First-principles data

With DFT (PBE), we obtain for tetragonal germania a volume of 10 Å³ per atom. When it is measured, the volume is 9.20 Å³/atom (diffraction).

Calculations on Al4MgZnO8 (F-43m) (-1% biaxial strain in the (111) plane) with SevenNet-l3i5 (machine-learned potential) yield a volume of 10 Å³ per atom.

With PET-OMAD-S (machine-learned potential), we obtain for InPt₂P (#31) (+1% uniaxial strain along [001]) a volume of 17 Å³ per atom.

With PET-MAD-S 1.6+D3(BJ) (machine-learned potential), we obtain for SnMgO₂ (#6) (at 2.5 GPa) a volume of 15 Å³ per atom.